TaRuFeIn (space group F-43m) by HSE12s => compression modulus 226 GPa
CaO6Br2 (space group C2/c) by DFT-PBEsol => compression modulus 32 GPa
Ga2 Y3 Zn1 (space group I4/mmm, No. 139), I4/mmm order with 67% unlike pairs by PET-MAD-S 1.6 (machine-learned potential) => compression modulus 62 GPa
Ni2PdCuIn8 (space group P422) by PET-OMat-S (machine-learned potential) => compression modulus 71 GPa
Ga2 Ir2 La1 (space group I4/mmm, No. 139) by DFT-HSE06 => compression modulus 126 GPa
Mg4 S1 Se2 Te1 (space group R3m, No. 160) by PET-MAD-S 1.6 (machine-learned potential) => compression modulus 46 GPa
wurtzite mercury(II) telluride by AM05 => compression modulus 41 GPa; vs measured: HgTe (F-43m): bulk modulus = 42.2 GPa (quoted from Landolt-Börnstein)
Hg5 S4 Se1 Te1 Zn1 (space group Pm, No. 6) by Stillinger-Weber (force field) => compression modulus 65 GPa
Cd5 Hg1 S4 Se2 (space group P3m1, No. 156) by SevenNet-0 (machine-learned potential) => compression modulus 48 GPa
Hg4Se3S (space group Cm) by PET-MAD-S 1.6+D3(BJ) (machine-learned potential) => compression modulus 22 GPa
TaNb2Ni2Al7 (space group Cm) by PET-OMat-S (machine-learned potential) => compression modulus 134 GPa
Au3 Ba1 Cu2 (space group P6/mmm, No. 191) by DFT-r2SCAN => compression modulus 90 GPa
Ni1 Ti1 Y1 (space group Pnma, No. 62) by DFT-r2SCAN => compression modulus 92 GPa
Mn1 Ru1 (space group P4/mmm, No. 123) by DFT-HSE06 (remark: doubtful: it relaxed to a cell whose proportions differ from the given one's by over 8%) => compression modulus 141 GPa
Ag1 Pt2 Sn4 (space group R-3m, No. 166) by PET-MAD-S 1.6 (machine-learned potential) => compression modulus 82 GPa
Na2 Pd1 S2 (space group Cmc2_1, No. 36) by DFT-PBEsol => compression modulus 42 GPa
Cs2 O2 Pd1 (space group Immm, No. 71) by PET-OMat-S (machine-learned potential) => compression modulus 49 GPa
Bi2 Nb3 P2 Zr1 (space group P3m1, No. 156) by DFT-PBEsol => compression modulus 132 GPa
Bi1 Ca1 Cu1 (space group F-43m, No. 216) by SOGGA => compression modulus 56 GPa
Al4 As1 Ga2 P5 (space group P3m1, No. 156) by DFT-PBEsol => compression modulus 84 GPa
Ag4 Au1 Zn4 (space group I4/mmm, No. 139) by DFT-r2SCAN => compression modulus 109 GPa
Al3 Ir2 Nb1 (space group P4/mmm, No. 123), on the lattice of NbNi2Al3 by DFT-PBEsol => compression modulus 289 GPa
Au6 Sb1 Ta1 (space group P4/mmm, No. 123), on the lattice of TaPd6Sb by MACE-MPA-0 (machine-learned potential) => compression modulus 290 GPa
Zn2Al2N2SO (space group Pm) by DFT-PBEsol => compression modulus 125 GPa